First-principles data

compound; symmetry; system; theory; remark; result; expt.
YAl3C3; P63/mmc; -; PET-OMAD-S (machine-learned potential); -; heat of formation -0.3 eV per atom; -
Hg2MgSeTe2; I-4m2; -; SevenNet-l3i5 (machine-learned potential); -; lowest optical-branch frequency at the BZ center (negative for an imaginary mode) 24.52 cm^-1; -
Sn₂SSe; P4/mmm; -0.8% uniaxial strain along [100]; DFT (PBEsol); -; lowest optical-branch frequency at the BZ center (negative for an imaginary mode) -61.45 cm^-1; -
Ca4SnPbO8; P2/m; -2% biaxial strain in the (100) plane; r2SCAN meta-GGA; -; electron effective mass m* 0.45 m_0; -
Li₃NbS₄; P4̄3m; on the lattice of Li3CrS4; DFT (PBEsol); -; "Poisson's ratio (Voigt–Reuss–Hill average) 0.318; polycrystalline longitudinal sound velocity 3.412 km/s; vt (polycrystal) 1.761 km/s; Debye temperature (elastic) 200.7 K"; -
CeCuGeH; P3̄m1; -; DFT (PBE); -; average volume per atom 16 Å3/atom; -
LaYAl2O6; R32; +1% uniaxial strain along [0001]; HSE06@PBE; -; calculated bandgap 6.7 eV; -
SnSb; P6/mmm; at 3 GPa; DFT (PBEsol); -; calculated bandgap 0.0 eV; SnSb (alloy, R-3m) at ambient pressure: band gap = 0 eV (metallic, no gap)
Ta₄Si₃Ge; Cmmm; -; PET-OMAD-S (machine-learned potential); -; bulk modulus B0 180 GPa; -
Cu2InAlTe4; I-4; -; DFT (PBEsol); -; directionally averaged hole effective mass (harmonic mean) 0.141 m_0; -
alpha-Al; -; -; EAM (force field); -; "shear modulus (VRH average) 29.43 GPa; E_VRH 78.43 GPa; elastic modulus C11 112.7 GPa; elastic modulus C12 60.75 GPa; elastic modulus C44 32.00 GPa"; shear modulus = 27 GPa (291 K), Young's modulus = 70.3 GPa (isotropic), C11 = 106.75 GPa (single crystal, 298 K), C12 = 62.2 GPa (single crystal, 293 K, isothermal), C44 = 28.2 GPa (fcc, single crystal)
4H-SiC; P6₃mc; started as P63mc (form 1); non-SCC DFTB (tight binding); -; average volume per atom 11 Å3/atom; SiC (24-layer polytype, R3m): volume = 10.37 Å³/atom (diffraction)
HfWSiPd; Pmmm; at 2.5 GPa; SevenNet-l3i5 (machine-learned potential); doubtful: it relaxed to a cell whose proportions differ from the given one's by over 8%; lowest optical-branch frequency at the BZ center (negative for an imaginary mode) 75.05 cm^-1; -
PbGeSe₃; P3m1; +1.5% biaxial strain in the (0001) plane; r2SCAN+rVV10; doubtful: it relaxed to a cell whose proportions differ from the given one's by over 8%; average volume per atom 25 Å3/atom; -
NbMo2; P-3m1; +2.4% biaxial strain in the (0001) plane; DFT (PBEsol); -; average volume per atom 16 Å3/atom; -
Fe₃CoS₂Se₂; Pm; -3% uniaxial strain along [100]; DFT (PBEsol); -; "average DOS within approximately ±0.2 eV of the Fermi level 0.766 states/eV per atom; elastic strain energy 8.703 meV/atom; longitudinal stress in uniaxial tension (+) or compression (−) -7.157 GPa"; -